First-principles data

Crystal	Space group	System	experimental value	Functional	Remark	Result
rock-salt SnAs	Fm-3m	-	-	r²SCAN+D3(BJ)	-	elastic constant C44 28.31 GPa
cubic potassium niobate	-	-	-	DFT (r2SCAN)	-	theoretical band gap 1.9 eV
trigonal Al₂CS	P3m1	-	-	SCAN	-	electron effective mass 0.39 electron masses
Cs2SiF6	Fm-3m	-	formation enthalpy = -2801 kJ/mol (298 K)	DFT-PBEsol	-	formation energy -3.2 eV per atom
monoclinic AlAg	C2/m	-1% equibiaxial strain in (100)	unstrained AlAg (R-3m): volume = 17.18 Å³/atom (diffraction)	PBE+D4	-	volume 16 Å³ per atom
ordered W₀.₅Mo₀.₅S₂	-	two-dimensional structure, +1% in-plane biaxial strain	-	Stillinger-Weber (force field)	without LO-TO splitting	highest zone-center phonon 498 cm⁻¹
orthorhombic W₂Co₂CS	Pmn2₁	uniaxially strained by +1% along [010]	-	DFT-PBE	-	density of states within about 0.4 eV of the Fermi level 0.619 states/eV per atom; energy relative to the unstrained cell -0.082 meV/atom; uniaxial stress, positive in tension 0.198 GPa
monoclinic silver orthovanadate	-	+1.5% equibiaxial strain in (001)	-	DFT (r2SCAN)	-	theoretical band gap 1.2 eV
orthorhombic TaAl	Cmmm	-	-	DFT (r2SCAN)	-	volume 17 Å³ per atom
rhombohedral Cd₅Sn	R32	-	-	DFT-PBEsol	-	lattice constant a 5.293 Å; lattice constant c 16.25 Å; density 8.603 g/cm³; mean distance to the nearest neighbour 3.036 Å; shortest distance from Sn to its first shell of neighbours 3.056 Å; longest distance from Sn to its first shell of neighbours 3.238 Å
orthorhombic In₂GaP₃	Imm2	uniaxially strained by -1.6% along [010]	-	PET-OMAD-S (machine-learned potential)	-	energy relative to the unstrained cell 1.751 meV/atom; uniaxial stress, positive in tension -1.498 GPa
monoclinic FeNi₂ZnAl₂	Pm	+2% uniaxial deformation along [001], cell otherwise fixed	-	DFT-PBE	-	mean distance to the nearest neighbour 2.482 Å; shortest distance from Al to its first shell of neighbours 2.442 Å; longest distance from Al to its first shell of neighbours 2.983 Å
rhombohedral CrV₄N₅	R-3m	pressure: 8 GPa	-	DFT-PBEsol	-	lattice constant a 2.873 Å; lattice constant c 34.67 Å; density 6.548 g/cm³; mean distance to the nearest neighbour 2.019 Å; mean distance from the Cr site to its 6 nearest neighbours 2.004 Å
CaY2Ge2	P4/mbm	-	-	DFT-PBE	-	density 4.839 g/cm³; mean distance to the nearest neighbour 2.870 Å; lattice constant a 7.610 Å; lattice constant c 4.303 Å; mean distance from the Ca site to its 4 nearest neighbours 3.034 Å
monoclinic TiSi₂O₆	C2	-0.5% equibiaxial strain in (100)	-	rigid-ion Morse (force field)	-	energy relative to the unstrained cell 0.119 meV/atom; mean in-plane stress, positive in tension -0.264 GPa
hexagonal NbWS₄	P-6m2	+3% equibiaxial strain in (0001)	-	optB86b-vdW	-	density of states within about 0.2 eV of the Fermi level 0.466 states/eV per atom